DFT results

(10-10) Bi2Ag4Ca surface (R-3m), 4.2 Å film by MACE-MPA-0 (machine-learned potential) → surface energy 0.57 J/m²
(001) IrWO4 surface (P21/c), 7.8 Å film by DFT-r2SCAN → electron work function 4.94 eV
(100) ruthenia surface (P42/mnm), 4.5 Å film by DFT-PBEsol → electron work function 5.42 eV; vs lab value: RuO2 (P42/mnm): work function 4.8 eV
niobium diantimonide (C2/m) by DFT-r2SCAN → calculated Eg 0.00 eV
(110) NiPdSi2 surface (P4mm), 4.6 Å film by DFT-PBEsol (remark: doubtful: the k-mesh, or the interpolation on it, may be too coarse) → N(E) within ~0.2 eV of EF 0.290 states/eV per atom
ordered TiSi0.5Ge0.5 (Pmmm) by DFT-PBE → E_form -0.48 eV per atom
SnZrHfSe6, neutral Hf_Zr in a sheet, 36-atom cell by DFT-PBEsol → thickness t measured between outermost atomic centres 3.168 Å, average nearest-neighbor outward relaxation at the defect site -0.018 Å, largest atomic shift in the host crystal 0.019 Å
(010) WTiSi4 surface (Amm2), 5.0 Å film by DFT-PBEsol → mean nearest-neighbour distance 2.532 Å, distance between the top and bottom atomic planes of the slab 3.775 Å, minimum nearest-neighbour distance 2.472 Å
ordered KLi4Ta0.5Nb0.5O5 (P1) by SevenNet-0 (machine-learned potential) → shear sound speed (polycrystalline) 3.206 km s⁻¹, Debye temperature (elastic) 470.8 K
hafnium nitride iodide (R-3m), two-dimensional structure, 2 layers by PBE+D3(BJ) → E_vac − E_CBM 4.01 eV
ordered PtTe1.25S0.75 (P3m1) by r2SCAN+D3(BJ) → E_form -0.41 eV per atom
TiTaO4 (I-4m2) by DFT-PBEsol → N(E) within ~0.2 eV of EF 0.690 states/eV per atom, spin polarization near EF 87.71 %, largest single-site spin moment (m_max) 0.639 μ_B
ordered In0.5Ga0.5S0.5Te0.25Se0.25 (P31m), neutral S_In (next to 1 In, 1 Se and 2 Te), 24-atom cell by PBE+D3(BJ) → calculated gap between the highest occupied and lowest unoccupied levels 0.000 eV
(100) Sn2In surface (P21), 8.9 Å film by DFT-PBEsol → electron work function 3.93 eV
(11-20) ordered PbSe0.5Te0.5 surface (R-3m), 6.6 Å film by BLYP → E_vac − E_CBM 4.05 eV
(11-20) Ga2NAs surface (P3m1), 3.6 Å film by RPBE → ionisation energy 5.19 eV
(100) Y2Si3N4O3 melilite surface, 7.6 Å film by DFT-PBE → E_vac − E_CBM 2.99 eV
zinc-blende AlAs (F-43m), (110) surface, 16.2 Å film by RPBE (remark: doubtful: it includes the strain energy of another functional's geometry) → surface energy 0.65 J/m²
(10-10) wurtzite indium monophosphide surface (P63mc), 10.7 Å film by HSE06@PBE → calculated Eg 1.78 eV; vs lab value: InP (P63mc): band gap 1.42 eV (nanostructure, 300 K, photoluminescence)
(100) Ga2InPAs2 surface (Imm2), 8.1 Å film by DFT-PBE → calculated Eg 1.08 eV
VTi2N3 (I4/mmm) by vdW-DF → calculated Eg 0.00 eV
ordered Sb2Se1.5Te1.5 (Cm), two-dimensional structure, 1 layer by r2SCAN+rVV10 → calculated minimum direct energy gap 1.012 eV
Y2Mg (R32), La_Y (next to 4 Mg and 8 Y), 1 in 16 by DFT-PBEsol → N(E) within ~0.4 eV of EF 1.280 states/eV per atom
ordered Zr0.25Hf0.75O2 (P2/m) by DFT-PBEsol → calculated maximum bandgap in the neighbourhood of the Fermi energy 3.731 eV, calculated gap between the highest occupied and lowest unoccupied levels 3.731 eV